Calculated properties

tetragonal Mg4In3Sn in P4/mmm, no. 123 was studied in PBEsol, where its computed energy band gap equals 0.0 eV.

Within HSE06, BaAu2HfSe4 in I222 is found to have a computed energy band gap of 2.0 eV.

tetragonal Cu2MgCl4 in I-42m, no. 121 was studied in HSE06, where its computed energy band gap equals 3.4 eV.

trigonal RbTlZn2As2 in P-3m1, no. 164 (same cell size and shape as RbTlZn2Sb2) was studied in LDA, where its computed energy band gap equals 0.0 eV.

Within evGW0@r²SCAN, tetragonal CuGaCl4 in I-4, no. 82 is found to have a computed energy band gap of 4.2 eV.

hexagonal YCoGe in P63/mmc, no. 194 (same cell size and shape as UCoGe) was studied in LDA, where its computed energy band gap equals 0.0 eV. As measured, unstrained YCoGe (Pnma) has a band gap of 0 eV (a metal, no gap).

CuGeSiP3 in Cc was studied in HSE06, where its computed energy band gap equals 0.9 eV.

AlAsO4 in Cmcm (on the lattice of AlNbO4) was studied in sX-LDA, where its computed energy band gap equals 3.8 eV.

monoclinic MgBe3Ge4P8 in C2, no. 5 (-2.25% equibiaxial strain in (001)) was studied in GLLB-SC, where its computed energy band gap equals 1.4 eV.

Within evGW0@r²SCAN, orthorhombic F (fluorine) in Cmce, no. 64 is found to have a computed energy band gap of 10.8 eV.

orthorhombic TiPtGeSi in Pmn21, no. 31 was studied in MS2, where its computed energy band gap equals 0.0 eV.

Zr2MnS4 in Fd-3m (spins ferromagnetic) was studied in HSE06, where its computed energy band gap equals 0.0 eV.